- Mg6CuSb (space group No. 38), neutral Cu vacancy defect (Vac_Cu), 32-atom supercell: DFT (LDA) near-Fermi-level density of states (DOS, window half-width ≈ 0.4 eV) 0.366 states/eV per atom
- NaSbO2 (space group No. 15): DFT-PBEsol bulk modulus B 41 GPa
- Bi3Se4 (space group No. 166): PBE+D3(BJ) lattice parameter a 4.324 angstrom, c-axis lattice parameter 36.75 angstrom, mass per unit volume 7.892 g/cc, mean NN distance 2.913 angstrom, average interlayer distance d 12.25 angstrom; vs observed: a = 4.23, c = 40.4 Å (powder XRD)
- kyawthuite (BiSbO4), neutral Sb-on-Bi antisite defect (Sb_Bi), 36 atoms per supercell, pure elements as reference: PBE+D3(BJ) (remark: doubtful: it includes the strain energy of another functional's geometry) E_f 0.15 eV
- La3ScGe3 (space group No. 187): DFT-r2SCAN (remark: without LO-TO splitting) highest-frequency Γ mode without LO–TO splitting 249 cm^-1
- Pt3Au (space group No. 15), neutral Pt-on-Au antisite defect (Pt_Au), Pt-rich limit, 32-atom supercell: DFT-PBEsol E_f 0.07 eV
- FeIn2S4 (space group No. 227): DFT-PBE near-Fermi-level density of states (DOS, window half-width ≈ 0.4 eV) 0.370 states/eV per atom, spin polarisation near the Fermi level -97.47 %, largest local magnetic moment (spin contribution) 3.168 μ_B
- LaIn2N3 (space group No. 164), neutral N self-interstitial (N_i), 24-atom supercell: r2SCAN+D4 largest local magnetic moment (spin contribution) 0.163 μ_B
- Cs4NaLiSb2Cl12 (space group I4/mmm): HSE06@PBE calculated electronic band gap 1.70 eV
- Cd2SSe (space group P3m1), (11-20) surface, 4.2 Å film: DFT-PBEsol mean NN distance 2.482 angstrom, slab thickness between the outermost nuclei 2.717 angstrom, separation of the closest pair of atoms 2.449 angstrom
- Mg5S3Se2(010) surface (space group No. 8), d_slab = 6.1 Å: DFT-r2SCAN electron affinity χ 2.80 eV
- Hf2SnS3Se3 (space group No. 8): PBE+D3(BJ) (remark: doubtful: the gap is so narrow that the bands may be inverted) average electron effective mass 0.51 m_e
- Ga2TeSe (space group R3m), sheet, 1 layer: DFT (LDA) (remark: doubtful: it includes the strain energy of another functional's geometry) ΔEf -0.37 eV/atom
- tetradymite-type Sb2SeTe2 (space group R-3m), sheet, 1 layer: DFT-HSE06 electron affinity χ 4.10 eV
- hcp Li (space group P63/mmc), (0001) surface, 20.0 Å film: revPBE (remark: doubtful: it includes the strain energy of another functional's geometry) surface formation energy 0.49 J/m2
- Al3V3N8 (space group No. 174), neutral Al-on-vanadium antisite defect (Al_V), 28 atoms per supercell, pure elements as reference: BLYP (remark: doubtful: it includes the strain energy of another functional's geometry) E_f 0.54 eV